{"formula": "In2Ga2ZnCuO8", "sg": "Pm", "case": "under uniaxial strain of -1% in the [010] direction", "xc": "PBEsol+DMFT", "theoretical bandgap energy [eV]": 2.55}
{"formula": "NbSn2SSe5", "sg": "P3m1", "xc": "DFT-LDA", "electronic density of states near the Fermi level (within about 0.2 eV) [states/eV per atom]": 0.300}
{"formula": "Rh2Pd3", "sg": "R-3m", "case": "+1.6% uniaxial deformation along [1-100], cell otherwise fixed", "xc": "WC", "theoretical bandgap energy [eV]": 0.00}
{"formula": "C24H56BiI9N4", "sg": "P-1", "case": "under uniaxial strain of +3% in the [010] direction", "xc": "GGA-PBEsol", "remark": "doubtful", "harmonic mean of the directional hole effective masses [m_0]": 2.951}
{"formula": "Ta2Al3Ti2", "sg": "R-3m", "xc": "HISS", "lowest Γ-point phonon frequency excluding acoustic modes (imaginary reported as negative) [cm⁻¹]": 114.4}
{"formula": "KYbS2", "sg": "P63/mmc", "xc": "r2SCAN meta-GGA", "remark": "4f levels left out", "isotropic shear modulus μ (Hill approximation) [GPa]": 32.20, "VRH-averaged elastic modulus E [GPa]": 79.56, "elastic stiffness constant C11 [GPa]": 101.6, "elastic stiffness constant C12 [GPa]": 30.94, "elastic stiffness constant C13 [GPa]": 24.85}
{"formula": "LaLiCdAs2", "sg": "P3m1", "xc": "HSE06 hybrid DFT", "bulk elastic modulus [GPa]": 60}
{"formula": "Co3Pd5", "sg": "P2/m", "xc": "GGA-PBEsol", "remark": "not the ground state", "Co-site bond length averaged over the 12 nearest neighbours [Å]": 2.649}
{"formula": "PtP", "sg": "R-3m", "case": "-3% biaxial strain in the (0001) plane", "xc": "r2SCAN meta-GGA", "εzz (z normal to the (0001) plane) [%]": 12.53}
{"formula": "Cs2AgRhF6", "sg": "Fm-3m", "xc": "LAK", "volume [A^3/atom]": 17.6}
{"formula": "Zn2SnSe4", "sg": "I-4", "xc": "evGW@r2SCAN", "theoretical bandgap energy [eV]": 2.26}
{"formula": "AlNb3", "sg": "Immm", "case": "on the lattice of AlW3", "xc": "GGA-PBEsol", "electronic density of states near the Fermi level (within about 0.2 eV) [states/eV per atom]": 1.000, "mean Fermi speed [10⁵ m/s]": 3.454}
{"formula": "V5W3Pd4", "sg": "I4mm", "case": "I4mm ordered phase, 50% dissimilar pairs", "xc": "HSE06 hybrid DFT", "remark": "doubtful: it includes the strain energy of another functional's geometry", "formation energy from the elements [eV/atom]": -0.10}
{"formula": "hexagonal strontium nickelate", "sg": "P6_3/mmc", "case": "under an applied pressure of 6 GPa", "xc": "GW (G0W0 from HSE06)", "theoretical smallest direct gap [eV]": 3.970, "median photon energy of the optical transitions [eV]": 6.408}
{"formula": "SiO2 (silicon(IV) oxide)", "sg": "P6_222", "xc": "HSE06 hybrid DFT", "lattice parameter a [Å]": 5.064, "cell length c [Å]": 5.542, "density [g cm⁻³]": 2.432, "⟨dNN⟩ [Å]": 1.608, "d_min(Si–first shell) [Å]": 1.608, "maximum first-shell bond length around silicon [Å]": 1.608, "measured": "a = 5.01, c = 5.47 Å (β-quartz), density 2.53 g/cm³ (β-quartz, high-temperature form)"}
{"formula": "LaCoO3 (lanthanum cobaltate)", "sg": "Imma", "xc": "GGA-PBEsol", "electronic density of states near the Fermi level (within about 0.2 eV) [states/eV per atom]": 0.749, "spin polarisation of the electronic states near the Fermi level [%]": -63.54, "max. atomic spin moment ms [μ_B]": 0.998}
{"formula": "ZrMoWO8", "sg": "Cm", "case": "at 6 GPa", "xc": "GGA-PBEsol", "volume [A^3/atom]": 12.6}
{"formula": "cubic RbNiF3", "sg": "Pm-3m", "xc": "GGA-PBEsol", "theoretical bandgap energy [eV]": 1.24}
{"formula": "FeGe4O4", "sg": "Ibam", "xc": "DFT-LDA", "theoretical bandgap energy [eV]": 0.00}
{"formula": "TiNi4Au", "sg": "F-43m", "case": "under an applied pressure of 2.5 GPa", "xc": "GGA-PBEsol", "electronic density of states near the Fermi level (within about 0.2 eV) [states/eV per atom]": 0.637}
{"formula": "TaAs (tantalum monoarsenide)", "sg": "Cmcm", "xc": "HSE06 hybrid DFT", "electronic density of states near the Fermi level (within about 0.4 eV) [states/eV per atom]": 0.348}
{"formula": "BaYCu2Pb2", "sg": "P-3m1", "xc": "SCAN", "remark": "doubtful: it includes the strain energy of another functional's geometry", "formation energy from the elements [eV/atom]": -0.57}
{"formula": "TiWRu3Co2Ni", "sg": "I2_12_12_1", "case": "under an applied pressure of 8 GPa", "xc": "r2SCAN meta-GGA", "electronic density of states near the Fermi level (within about 0.4 eV) [states/eV per atom]": 0.892}
{"formula": "Fr4CdP2", "sg": "R-3m", "xc": "GGA-PBEsol", "theoretical bandgap energy [eV]": 0.26}
{"formula": "Co2Cu2Ni", "sg": "P-1", "case": "P-1 ordered phase, 50% dissimilar pairs", "xc": "GGA-PBEsol", "density [g cm⁻³]": 9.380, "⟨dNN⟩ [Å]": 2.447, "lattice parameter a [Å]": 4.257, "cell parameter along the b axis [Å]": 4.334, "cell length c [Å]": 6.520}
{"formula": "BaMn2As2 (barium manganese arsenide)", "sg": "I4/mmm", "case": "biaxially strained by +2% in the (100) plane", "xc": "GGA-PBEsol", "cell length c [Å]": 13.28, "density [g cm⁻³]": 6.121, "⟨dNN⟩ [Å]": 2.652, "d_min(Ba–first shell) [Å]": 3.424, "maximum first-shell bond length around barium [Å]": 4.090, "εzz (z normal to the (100) plane) [%]": -1.094, "measured": "unstrained BaMn2As2 (tetragonal ThCr2Si2-type, I4/mmm): a = 4.169, c = 13.473 Å (single crystal, 293 K, single-crystal x-ray diffraction)"}
{"formula": "Ti5In4Ga", "sg": "P4/mmm", "case": "under uniaxial strain of -1.5% in the [110] direction", "xc": "r2SCAN meta-GGA", "theoretical bandgap energy [eV]": 0.00}
{"formula": "Sc2Ni9Ga", "sg": "P4/mmm", "case": "biaxially strained by -1.2% in the (001) plane", "xc": "DFT-LDA", "magnetization M [Bohr magnetons per atom]": 0.06}
{"formula": "YCoZn4", "sg": "F-43m", "case": "under an applied pressure of 10 GPa", "xc": "optPBE-vdW", "volume [A^3/atom]": 14.5}
{"formula": "CH7N7O4", "sg": "Pc", "case": "-3% biaxial strain in the (001) plane, other dimensions held", "xc": "DFT-LDA", "remark": "doubtful", "harmonic mean of the directional hole effective masses [m_0]": 3.689}
{"formula": "Ni4Ga3Ge", "sg": "R3", "xc": "MACE-MPA-0 (machine-learned potential)", "volume [A^3/atom]": 12.7}
{"formula": "Ca2MgSi2S7", "sg": "P-42_1m", "xc": "GGA-PBEsol", "volume [A^3/atom]": 22.9}